crystal, symmetry, functional, result, expt.
rubidium vanadium fluoride (Rb7V2F11), "Cmmm, no. 65", r2SCAN+U, volume 19.5 Å³ per atom, -
KNa(BF4)2, "R-3, no. 148", HSE06 hybrid DFT, calculated least direct gap 10.22 eV; density 2.37 g/cm³, -
iron tin selenide (FeSnSe2), "P4/nmm, no. 129", DFT (PBE), volume 26.3 Å³ per atom, -
strontium copper aluminum sulfide (SrCuAlS3), "Cmcm, no. 63", r2SCAN+rVV10, density 4.09 g/cm³; energy above competing phases 135 meV/atom; cohesive energy 4.52 eV/atom, -
BiCdO2Br, "Cmcm, no. 63", G0W0 with spin-orbit coupling, calculated band gap 3.12 eV, "BiCdO2Br (alloy, I4/mmm): band gap = 2.76 eV (nanostructure, diffuse reflectance)"
LiSrSeF, "P4/nmm, no. 129", HSE06 hybrid DFT, energy of formation -2.62 eV per atom, -
NiAs-type MnSe, -, DFT (PBE), density 5.80 g/cm³; cohesive energy 3.69 eV/atom, "MnSe (Fm-3m): density = 5.55 g/cm³ (288 K); MnSe (α, Fm-3m): cohesive energy = 697.5 kJ/mol (298 K, mass spectrometry)"
manganese tantalum oxide (MnTa3O6), "Immm, no. 71", DFT (PBE), energy of formation -2.25 eV per atom, -